Computed values

r2SCAN meta-GGA gives Pb5STe4 in I4/mmm a formation energy of -0.52 eV per atom.

rigid-ion Morse (force field) gives SnGe2SiO8 in No. 2 (+2% biaxial strain in the (001) plane) an E(ε) − E(0) of 10.88 meV/atom and a mean in-plane normal stress in the tension-positive convention of 8.528 GPa.

DFT (PBE) predicts that Pb3HfTi2O9 in No. 123 has an effective mass of electrons of 0.70 m_0.

DFT (PBEsol) gives AgNbO3 in C2/m a ρ of 5.105 g/cm3, a ⟨dNN⟩ of 1.981 Å, a unit-cell edge length a of 5.478 Å, a b-axis length of 9.313 Å, a unit cell dimension c of 6.658 Å and a mean bond length between the Ag site and its 4 nearest neighbours of 2.487 Å. In experiments on AgNbO3 (perovskite type), the density is 6.782 g/cm³ (X-ray cell volume).

DFT (PBE) predicts that ZrW2TiSi4 in No. 6 (+1.5% biaxial strain in the (001) plane, other dimensions held) has a ⟨dNN⟩ of 2.565 Å, a shortest W–X distance (X in the first shell) of 2.603 Å and a longest W bond length in the first coordination shell of 2.722 Å.

DFT-LDA predicts that TaW2MoP4 in No. 25 has a calculated bandgap of 0.00 eV.

GW (G₀W₀@PBEsol) predicts that anatase (TiO2) (+2% uniaxial strain along [110], other dimensions held) has a calculated bandgap of 3.61 eV. In the lab, unstrained TiO2 (anatase, I41/amd) shows a band gap of 3.2 eV.

r2SCAN meta-GGA gives NbCo2 in P63/mmc a density of states within about 0.4 eV of the Fermi energy of 1.268 states/eV per atom, a spin polarisation near the Fermi level of -11.92 % and a max. atomic spin moment ms of 1.580 μ_B.

PBE0@PBE gives PbSi5C6 in No. 156 (+0.8% biaxial strain in the (10-10) plane) a calculated bandgap of 1.60 eV.

DFT (PBE) gives HInO2 in No. 31 a polycrystalline shear modulus in the Voigt-Reuss-Hill approximation of 59.69 GPa, a Hill-averaged Young's modulus of 152.4 GPa, a νH of 0.277, a polycrystalline longitudinal elastic wave velocity vl of 5.729 km/s and a vt (polycrystal) of 3.184 km/s.

PET-OMat-S (machine-learned potential) predicts that Ti3NiSi4 in Pm (at 7.5 GPa) has a mean atomic volume of 13.4 Å3/atom.

DFT (PBEsol) predicts that a sheet of Ge2SSe has an average two-dimensional elastic modulus E2D of 42.29 N/m.